Calculated properties

PBE predicts that neutral Nb on the Ge site in trigonal NbGe₂ [P3₂12, trigonal] (27-atom cell) has an average outward displacement of the defect's nearest neighbors of 0.012 Å and a largest displacement of a host atom of 0.103 Å. PBEsol predicts that the tetragonal Bi₂O₂Se (101) surface [I4/mmm, tetragonal] (7.4 Å film) has a mean nearest-neighbor separation of 2.314 Å, a film thickness t from the outermost nuclear positions of 5.798 Å and a shortest nearest-neighbor distance of 2.155 Å. PBE gives monoclinic InAlSc₃N₅ [Cm, monoclinic] a CBM effective mass of 0.61 mₑ. r²SCAN gives a 2D slab of W₂TaS₆ a density of states N(E) averaged over approximately EF ± 0.4 eV of 0.318 states/eV per atom. PET-OMat-S (machine-learned potential) predicts that the (010) surface of InAlSb2 [Cm] (8.6 Å film) has a surface energy γ of 0.26 J m⁻². PBE predicts that Ag at the Mn position in tetragonal MnMgTe₂ [P-4m2, tetragonal] (1 in 8) has a lattice parameter along the a axis of 4.515 Å, a lattice constant c of 6.417 Å, an average nearest-neighbor distance at the 4-coordinate dopant site of 2.807 Å and an atomic volume change ΔΩ/Ω0 of 0.165 %. HSE06@PBE gives the CsCl-type TlI (110) surface (5.9 Å film) a theoretical energy gap of 2.62 eV. Experiment gives bulk TlI (Cmcm) a band gap of 2.87 eV (single crystal, 2 K, polarised reflectance). RPBE predicts that the (010) surface of GeSiN2O [Cm] (7.5 Å film) has an E_vac − E_VBM of 6.19 eV. PBE gives a 2D slab of Ge₂TeSSe₂ a lattice parameter along the a axis of 7.360 Å, a b-axis length of 12.42 Å and a geometric thickness (center to center of the outermost atoms) of 3.606 Å. PET-OMAD-S+D3(BJ) (machine-learned potential) predicts that a 2D slab of 4H-GaSe (1 layer) has a formation energy from the elements of -0.43 eV atom⁻¹. PET-OMat-S (machine-learned potential) gives the B20 CoSi (001) surface (11.0 Å film) a surface energy γ of 1.88 J m⁻². rigid-ion Morse (force field) predicts that monoclinic SnGeSi₂O₈ [C2, monoclinic] has a cell volume per atom of 16.8 Å3/atom. r²SCAN gives LiScO2 [P41212] a lattice parameter along the a axis of 5.595 Å, a lattice constant c of 6.588 Å, a calculated density of 2.702 g/cm3, a mean nearest-neighbor separation of 1.962 Å and a shortest nearest-neighbor distance of 1.954 Å. MACE-MPA-0 (machine-learned potential) predicts that orthorhombic CdZn₃ [Imm2, orthorhombic] (remark: doubtful: the cell and its end members may not have kept one structure) has a mixing enthalpy (reference states: Zn and Cd, both in space group P63/mmc) of 67.25 meV per atom. LDA predicts that a sheet of Ti2CO2 [I-4m2] (2 layers) has a conduction band minimum below the vacuum level of 6.11 eV. r²SCAN gives the tetragonal Cu₂AgNi (100) surface [I-4m2, tetragonal] (3.7 Å film) a mean nearest-neighbor separation of 2.467 Å, a film thickness t from the outermost nuclear positions of 2.627 Å and a shortest nearest-neighbor distance of 2.414 Å. WC gives a neutral Cu interstitial defect in monoclinic HfGeZrTiO₈ [C2, monoclinic] (24-atom cell, from the pure elements) (remark: doubtful: it includes the strain energy of another functional's geometry) an E_f of 4.73 eV. r2SCAN+SOC gives the neutral Ta vacancy (14-fold site) in monoclinic VTa₃ [P2/m, monoclinic] (under -0.8% of biaxial strain in the (001) plane ({211} on the underlying cubic axes), 32-atom cell) a density of states N(E) averaged over approximately EF ± 0.4 eV of 1.275 states/eV per atom. PBEsol gives Sn at the P position in monoclinic VPO₅ [C2/m, monoclinic] (1 in 4) (remark: doubtful: the moment doesn't fit the electron count, so bands are partly filled on this k-mesh) a total spin moment per cell of 0.668 Bohr magnetons and a largest atomic spin magnetic moment of 0.077 Bohr magnetons. rev-vdW-DF2 predicts that In at the Ag position (3-fold site) in trigonal Pb₂Ag₅O₆ [P-31m, trigonal] (1 in 10) (remark: doubtful: it includes the strain energy of another functional's geometry) has a ΔE_sub of -1.43 eV. r²SCAN predicts that Ba2PbSnO6 [C2/m] has a theoretical largest Eg near the Fermi energy of 1.237 eV and a theoretical HOMO-LUMO energy gap ΔEHL of 0.526 eV. r²SCAN gives the neutral Ti vacancy (next to 4 C and 2 N) in tetragonal ZrTi₂CN₂ [I4mm, tetragonal] (30-atom cell) an average outward displacement of the defect's nearest neighbors of 0.092 Å and a largest displacement of a host atom of 0.169 Å. r²SCAN predicts that the neutral Mn vacancy in cubic MnHgO₃ [Pm-3m, cubic] (40-atom cell) (remark: doubtful) has a density of states N(E) averaged over approximately EF ± 0.4 eV of 0.382 states/eV per atom and a spin polarisation near the Fermi level of 27.98 %. PBEsol predicts that the neutral N vacancy (next to 1 Ge and 2 Si) in rhombohedral Ge₃Si₃N₈ [R3, rhombohedral] (28-atom cell) has an average outward displacement of the defect's nearest neighbors of -0.055 Å and a largest displacement of a host atom of 0.303 Å. PBE+D3(BJ) gives a sheet of BiSbSe2Te [R3m] (2 layers) a theoretical energy gap of 0.56 eV. As measured, bulk BiSbSe2Te (alloy, R-3m) has a band gap of 0.26 eV (5 K, onset of infrared transmittance). LDA gives Pb substituting for Al (site 1 of 3) in MoAl5 [P6322] (1 in 30) (remark: doubtful: it includes the strain energy of another functional's geometry) a ΔE_sub of 2.03 eV. HSE06 predicts that WSeS [P-6m2] has a theoretical largest Eg near the Fermi energy of 1.400 eV and a theoretical HOMO-LUMO energy gap ΔEHL of 1.400 eV. Measurements on WSeS (P3m1) find an optical gap of 1.84 eV (film, 1 layer, photoluminescence band centre). PBE gives a (111) slab of cuprite (Cu₂O) (7.5 Å film) a mean nearest-neighbor separation of 1.858 Å, a film thickness t from the outermost nuclear positions of 6.278 Å and a shortest nearest-neighbor distance of 1.838 Å. PBEsol predicts that orthorhombic Li₂Si₂O₅ [Ccc2, orthorhombic] has a lattice parameter along the a axis of 5.833 Å, a b-axis length of 14.69 Å and a lattice constant c of 4.793 Å. When it is measured, a = 5.8, b = 14.66, c = 4.806 Å (Weissenberg and precession X-ray photographs, on the paper's own axes). PBE predicts that the CuPt-ordered AlGaAs₂ (11-20) surface (6.1 Å film) has a mean nearest-neighbor separation of 2.475 Å, a film thickness t from the outermost nuclear positions of 4.554 Å and a shortest nearest-neighbor distance of 2.457 Å. LDA predicts that a neutral Pd vacancy in half-Heusler HfPdSn [F-43m] (24-atom cell) has a theoretical HOMO-LUMO energy gap ΔEHL of 0.068 eV. PET-OMat-S (machine-learned potential) gives neutral Si on the C site in tetragonal CSi₃ [P-4m2, tetragonal] (32-atom cell, C-rich) an E_f of -0.81 eV.